Calculated properties

PBE0 predicts that CsCu2I3 [Cmcm] has a volume per atom of 37.9 Å3/atom. Experiment gives it a volume of 34.94 Å³/atom (diffraction). DFT (r2SCAN) gives CdI2-type SnSe2 a volume per atom of 27.7 Å3/atom. Measurements on it find a volume of 25.64 Å³/atom (diffraction). OFR2 predicts that L21 Ni2NbAl has a volume per atom of 13.1 Å3/atom. PBE+D3 gives cubic ErPt2 [Fd-3m, #227] a volume per atom of 18.1 Å3/atom. Experimentally, ErPt2 (Fd-3m) has a volume of 18.11 Å³/atom (diffraction). DFT (PBE) gives CaNb2O6 [Pbcn] a volume per atom of 13.0 Å3/atom. When it is measured, the volume is 12.41 Å³/atom (diffraction). r²SCAN+D4 predicts that vacancy-ordered double perovskite Rb2SnBr6 [Fm-3m] has a volume per atom of 33.8 Å3/atom. DFT (PBE) gives ScNi2 [Fd-3m] a volume per atom of 13.8 Å3/atom. As measured, ScNi2 (Fd-3m) has a volume of 13.72 Å³/atom (diffraction). DFT (PBEsol) predicts that orpiment (As2S3) has a volume per atom of 22.2 Å3/atom. Experimentally, it has a volume of 23.38 Å³/atom (diffraction). hybrid DFT (HSE06) predicts that orthorhombic BaCoF4 [Cmc21, #36] has a volume per atom of 15.3 Å3/atom. Experimentally, it has a volume of 15.11 Å³/atom (296 K, diffraction). DFT (LDA) gives fangite (Tl3AsS4) a volume per atom of 25.0 Å3/atom. When Tl3AsS4 (Pnma) is measured, the volume is 27.39 Å³/atom (diffraction). AM05 gives monoclinic InBr3 [C2/m, #12] (remark: it relaxed far from the starting structure) a volume per atom of 52.2 Å3/atom. In the lab, it shows a volume of 30.33 Å³/atom (diffraction). RPBE gives TiMn2 [P63/mmc] a volume per atom of 13.0 Å3/atom. Experiment gives TiMn2 (P63/mmc) a volume of 13.27 Å³/atom (diffraction). PET-MAD (a learned potential that was trained on r²SCAN), at its own relaxed structure and not DFT's predicts that hexagonal Na2O2 [P-62m, #189] has a volume per atom of 12.1 Å3/atom. As measured, Na2O2 (P-62m) has a volume of 12.48 Å³/atom (diffraction). DFT (r2SCAN) predicts that chernovite (YAsO4) has a volume per atom of 13.1 Å3/atom. In experiments on it, the volume is 12.40 Å³/atom (diffraction). r²SCAN+D4 gives AlV4S8 [F-43m] a volume per atom of 17.3 Å3/atom. HSE06+D3 predicts that monoclinic SbTeI [C2/m, #12] has a volume per atom of 32.6 Å3/atom. When it is measured, the volume is 34.63 Å³/atom (diffraction). HSEsol gives cubic ordered Ba0.5Sr0.5TiO3 [Fm-3m, #225] a volume per atom of 11.9 Å3/atom. r²SCAN+D3 gives TiNi austenite a volume per atom of 13.1 Å3/atom. In the lab, TiNi (P21/m) shows a volume of 13.64 Å³/atom (diffraction). rVV10 predicts that SiP2O7 [Pa-3] has a volume per atom of 11.5 Å3/atom. As measured, SiP2O7 (P21/c) has a volume of 10.88 Å³/atom (diffraction). BEEF-vdW gives tetragonal Tl4CdI6 [P4/mnc, #128] a volume per atom of 43.0 Å3/atom. As measured, Tl4CdI6 (P4/mnc) has a volume of 37.12 Å³/atom (diffraction). HSEsol predicts that B1 PrAs has a volume per atom of 27.3 Å3/atom. As measured, it has a volume of 26.96 Å³/atom (diffraction). DFT (PBE) gives orthorhombic Re3B [Cmcm, #63] a volume per atom of 12.5 Å3/atom. In the lab, it shows a volume of 12.21 Å³/atom (diffraction). r²SCAN+D4 gives Sr2InNbO6 [P21/c] a volume per atom of 13.3 Å3/atom. In experiments on it, the volume is 13.36 Å³/atom (diffraction). vdW-DF2 predicts that MnGa4 [Im-3m] has a volume per atom of 19.6 Å3/atom.